Computed values

The (110) surface of VAu4 (I4/m) (13.8 Å film) was studied in SevenNet-l3i5 (machine-learned potential), where its surface energy σ equals 0.85 J m-2. chalcopyrite copper aluminum selenide(110) surface (7.9 Å film) was studied in PBE, where its VBM depth below vacuum equals 5.07 eV. Ru substituting for Co in CsCl-type CoSi (Pm-3m) (1 in 16) was studied in PBE, where its ΔE_sub equals -0.04 eV. Within PET-OMAD-S (machine-learned potential), Cs₂Au₂Br₃Cl₃(110) surface (Fmm2) (8.0 Å film) is found to have a surface energy σ of 0.07 J m-2. Within rVV10+U, caesium nickel chloride (P6₃/mmc) is found to have a maximum atom-resolved spin moment of 1.650 μB. Experiment gives it an ordered moment of 0.9 μB (for Ni, neutron diffraction). Va(Se)[0] (site 2 of 3) in ordered InSe₀.₇₅S₀.₂₅ (P3m1) (32-atom cell) was studied in HSE06@PBE, where its calculated maximum bandgap in the neighbourhood of the Fermi energy equals 0.837 eV and its calculated energy gap between occupied and unoccupied states equals 0.837 eV. ordered PbSe₀.₆Te₀.₄(100) surface (C2/m) (19.1 Å film) was studied in vdW-DF, where its electron affinity (EA) equals 3.84 eV. The (100) surface of YSc4N5 (C2/m) (4.7 Å film) was studied in PBE, where its surface energy σ equals 3.03 J m-2. ordered Ga₀.₅Al₀.₅P(11-20) surface (P3m1) (11.7 Å film) was studied in PBE, where its electron affinity (EA) equals 4.05 eV. A 2D sheet of TaAsCl (R3m) (2 layers) was studied in PBE+D3(BJ) (remark: doubtful), where its electron work function equals 4.95 eV. Within MACE-MPA-0 (machine-learned potential), ordered AlSb₀.₅As₀.₅ (P-4m2) is found to have an average volume per atom of 26.4 Å^3/atom. Within PBE, the (110) facet of SnIrO₄ (tin iridium oxide) (I4₁md) (6.9 Å film) is found to have a density of states within about 0.2 eV of the Fermi energy of 0.388 states/eV per atom. Within PBEsol+D3(BJ), Ge(Al) (site 1 of 3) in Al₃NPAs (Imm2) (1 in 15) (remark: doubtful: it includes the strain energy of another functional's geometry) is found to have a ΔE_sub of 1.23 eV. chromium phosphorus tetrasulfide (C2/m) was studied in rev-vdW-DF2, where its average volume per atom equals 19.9 Å^3/atom. In the lab, CrPS4 (C2) shows a volume of 20.16 Å³/atom (diffraction). Within PW91, gamma-TiAl (P4/mmm) is found to have a density of states within about 0.4 eV of the Fermi energy of 0.893 states/eV per atom, a free-carrier plasma energy averaged over all directions of 4.833 eV, an unscreened plasma energy in the basal plane of 5.024 eV, a bare c-axis plasma frequency ω_p,c of 4.427 eV, a ρ_0λ averaged over transport directions of 8.910 10⁻¹⁶ Ω m² and a bulk resistivity × MFP, basal plane of 8.202 10⁻¹⁶ Ω m². A 2D sheet of 4H-lead diiodide (2 layers) was studied in HSE06@PBE, where its calculated lowest direct band-gap energy E_dir equals 3.124 eV. Experimentally, PbI2 (P63mc) has an optical gap of 2.58 eV (nanostructure, 3 layers, 3 nm, 4 K, exciton photoluminescence peak wavelength).